Calculated properties

Within PBE+D4, the AlBN$_2$(11$\bar{2}$0) surface [P3m1, trigonal] (4.3 Å film) is found to have a valence band maximum below the vacuum level of 4.94 eV.
Neutral interstitial Li in AlInN$_2$ [R$\bar{3}$m, rhombohedral] (under -0.5% of biaxial strain in the (0001) plane (on the ordered crystal's own axes), 28-atom cell, from the pure elements) was studied in MACE-MPA-0 (machine-learned potential), where its formation energy E$_f$ equals 2.07 eV.
Within BLYP, the NbO$_4$Y(001) surface [P2/c, monoclinic] (10.5 Å film) (remark: doubtful: it includes the strain energy of another functional's geometry) is found to have a surface energy σ of 0.57 J/m^2.
The (11-20) surface of InGa2Al2Sb5 [R3m] (4.4 Å film) was studied in r²SCAN0+D4, where its theoretical band gap equals 2.55 eV.
Within GGA-PBE, m-O$_2$Zr is found to have a mean atomic volume of 12.0 Å3/atom. In experiments on it, the volume is 11.70 Å³/atom (diffraction).
Within LDA, a nanosheet of Se$_2$Ta [P6$_3$/mmc, hexagonal] (2 layers) is found to have a work function of 5.50 eV. As measured, Se2Ta (P63/mmc) has a work function of 5.5 eV (film, 4 layers, in-situ ultraviolet photoemission).
Within GGA-PBE, the AlAs$_2$Ga$_2$P(010) surface [Imm2, orthorhombic] (6.0 Å film) is found to have a surface energy σ of 0.61 J/m^2.
Ge$_3$O$_8$Si [C2/m, monoclinic] was studied in GGA-PBEsol, where its formation energy per atom equals -2.03 eV atom⁻¹.